Computed values

When U7Pb2B10 (No. 164) is calculated with GGA-PBE, the volume is 13.9 Å³/atom.
When Cs3Cu2Br5 (No. 63) is calculated with r2SCAN+rVV10, the volume is 35.4 Å³/atom. In experiments on Cs3Cu2Br5 (Pnma), the volume is 35.68 Å³/atom (diffraction).
We ran GGA-PBE on TaWC (No. 123) and found that its volume is 13.0 Å³/atom.
When RhIn3 (No. 136) is calculated with r²SCAN, the volume is 22.2 Å³/atom.
We ran GGA-PBE on Mn2Co4GeSi (P4/mmm) and found that its volume is 11.5 Å³/atom.
When ScCrF6 (P21/c) is calculated with r2SCAN+U, the volume is 13.8 Å³/atom.
When vanadium trichloride (No. 2) is calculated with r2SCAN+U, the volume is 24.7 Å³/atom. In the lab, VCl3 (R-3) shows a volume of 22.62 Å³/atom (diffraction).
We ran r2SCAN+rVV10 on RbKCl (P4/nmm) and found that its volume is 47.0 Å³/atom.
We ran r²SCAN on KCr3SiO8 (No. 8) and found that its volume is 10.3 Å³/atom.
When TaReSi (No. 46) is calculated with r²SCAN, the volume is 14.9 Å³/atom.
When AlHfF7 (P21) is calculated with r²SCAN, the volume is 11.6 Å³/atom.
We ran GGA-PBE on hexagonal CsVCl3 (P63/mmc) and found that its volume is 28.7 Å³/atom. Measurements on it find a volume of 26.79 Å³/atom (diffraction).
We ran GGA-PBE on TiVN2 (No. 166) (spin-unpolarized) and found that its volume is 9.1 Å³/atom.
When Pd2HgSb2 (P21/m) (no spin) is calculated with r2SCAN+rVV10, the volume is 21.6 Å³/atom.
We ran r2SCAN+rVV10 on Tm2Ge(TeO6)(TeO3)2 (No. 1) (spin-unpolarized) and found that its volume is 14.2 Å³/atom.
When NaMn4O8 (C2/m) is calculated with r²SCAN, the volume is 10.2 Å³/atom.